Simulation summary

Crystal & Space group & System & measured & Method & Remark & Result \\
\hline
Ta6GeSb & Pm-3 & - & - & HSE & - & computed bandgap 0.00 eV \\
TlLiHgTe2 & I-4m2 & - & - & AM05 & - & lowest optical phonon frequency at Γ (imaginary shown as negative) 27.14 cm^-1 \\
Cd2ZnSSe2 & Cmc21 & -2.4% uniaxial strain along [100] & - & GGA-PBEsol & - & volume 24.7 Å³ per atom \\
BiCd$_2$Cl & R3m, No. 160 & - & - & r²SCAN & - & crystal density 5.576 g/cm3; average nearest-neighbour interatomic distance 2.820 angstrom; unit cell dimension a 4.848 angstrom; c-axis lattice parameter 20.60 angstrom; mean Bi-site bond distance (CN = 4) 2.808 angstrom \\
Al$_3$Cu$_3$Ir$_2$ & P3m1, No. 156 & ε$_{biax}$ = +1% in the (0001) plane & - & DFT-LDA & - & electronic density of states near the Fermi level (within about 0.2 eV) 0.309 states/eV per atom \\
PdCr2Te4 & C2/m & on the lattice of PdTi2Te4 & - & rMS-RPBEl & - & total magnetic moment per atom 0.81 μ_B/atom \\
Fe$_4$MoTa & P$\bar{3}$m1, No. 164 & - & - & MACE-MPA-0 (machine-learned potential) & without LO-TO splitting & ω$_{max}$(Γ) 285 cm^-1 \\
CaIrO3-type Al$_2$O$_3$ & - & external pressure of 3 GPa & - & GGA-PBEsol & - & effective mass of electrons 0.36 m_e \\
FePd$_4$Sc$_5$ & P4/mmm, No. 123 & - & - & GGA-PBEsol & - & bulk elastic modulus 126 GPa \\
Te$_2$W & P$\bar{6}$m2, No. 187 & (0001)-plane biaxial strain: -1.5%, cell clamped out of plane & - & HSE03 & - & computed lowest direct bandgap 1.437 eV \\
V3RhPt4 & Amm2 & at 12 GPa & - & GGA-PBEsol & - & electronic density of states near the Fermi level (within about 0.2 eV) 0.953 states/eV per atom \\
KO$_2$Ta & R3m, No. 160 & - & - & TASK & doubtful & effective mass of electrons 1.22 m_e \\
AgO$_3$Se & P2$_1$/m, No. 11 & - & - & PBEsol+D3(BJ) & doubtful & effective mass of electrons 2.56 m_e \\
OZr$_3$ & R$\bar{3}$c, No. 167 & - & a = 5.63, c = 15.592 Å (diffraction) & r²SCAN & - & unit cell dimension a 5.657 angstrom; c-axis lattice parameter 15.58 angstrom; crystal density 6.684 g/cm3; average nearest-neighbour interatomic distance 2.270 angstrom; shortest O–X distance (X in the first shell) 2.270 angstrom; largest O–ligand distance in the first coordination shell 2.270 angstrom \\
Cu$_4$Ge$_2$SSe$_4$Te & Cm, No. 8 & ε$_{biax}$ = -2% in the (010) plane & - & GGA-PBEsol & - & volume 21.0 Å³ per atom \\
CoFe$_5$Rh$_2$ & I4/mmm, No. 139 & - & - & HISS & - & electronic density of states near the Fermi level (within about 0.2 eV) 0.204 states/eV per atom; spin polarisation near the Fermi level -16.72 %; largest on-site spin moment 3.389 μB \\
BiCl$_6$Cs & R$\bar{3}$m, No. 166 & - & - & PBE0 & - & computed lowest direct bandgap 2.711 eV \\
CsNaS$_2$Zn & C2/c, No. 15 & ε_[100] = +3%, uniaxial & - & HSE & - & volume 26.9 Å³ per atom \\
AgPt$_2$Ru$_3$ & Cm, No. 8 & (001)-plane biaxial strain: +1%, cell clamped out of plane & - & MS0 & - & electronic density of states near the Fermi level (within about 0.2 eV) 1.091 states/eV per atom \\
Co$_4$PtTi & F$\bar{4}$3m, No. 216 & - & - & GGA-PBEsol & - & C44 92.72 GPa; largest on-site spin moment 1.428 μB; spin-orbit-induced magnetic anisotropy energy (positive for an easy axis) 0.000 meV/atom; K$_u$ 0.000 MJ/m³; orbital part of the moment on the most strongly magnetic element 0.051 μB; Poisson's ratio (Hill) 0.329 \\
Fe2PtMnNi4 & P4/mmm & - & - & HSE & - & computed bandgap 0.00 eV \\
Al$_6$IrSm & P4/mmm, No. 123 & - & - & GGA-PBEsol & not the ground state & volume 18.9 Å³ per atom \\
Mg4In3Sn & P4/mmm & on the lattice of Mg4In3Ga & - & r²SCAN & doubtful & electronic density of states near the Fermi level (within about 0.2 eV) 0.368 states/eV per atom \\
K$_2$S$_7$SeSn$_4$ & P1, No. 1 & ε$_{biax}$ = +3% in the (010) plane & - & r²SCAN & doubtful & hole eff. mass (directional harmonic avg.) 2.848 m_e \\